DFT results

formula	space group	system	functional	volume per atom [Å³ per atom]	observed
tetragonal Ni4AgSn2Sb	I4/mmm	-	r²SCAN+rVV10	17	-
cubic WHfO4	P213	-	DFT (PBEsol)	10	-
orthorhombic LaTaN2O	Fmmm	-	SevenNet-l3i5 (machine-learned potential)	13	-
rhombohedral ZrTi3Te8	R-3m	-	r²SCAN+D3(BJ)	29	-
rhombohedral Pb4SnSe4Te	R3m	-	PET-OMAD-S (machine-learned potential)	29	-
rhombohedral HfTaC2	R-3m	-3% (10-10) biaxial strain	DFT (r2SCAN)	11	-
orthorhombic Sr4Ga3Ge	Pmm2	-	DFT (r2SCAN)	31	-
Hf4Zn2Ga5	P2/m	-	DFT (PBEsol)	17	-
orthorhombic AuTaNbSb3	I212121	-	DFT (PBEsol)	20	-
tetragonal C5H5NO	P41212	at a pressure of 4 GPa	HSE06+D3	8	C5H5NO (P41212) at ambient pressure: volume 8.40 Å³/atom (295 K, diffraction)
tetragonal Hg2Zn3Te5	I-4m2	+3% (001) biaxial strain	SevenNet-l3i5 (machine-learned potential)	33	-
monoclinic Zn2GaAl	C2/m	+1.2% (001) biaxial strain	PET-MAD-S 1.6 (machine-learned potential)	16	-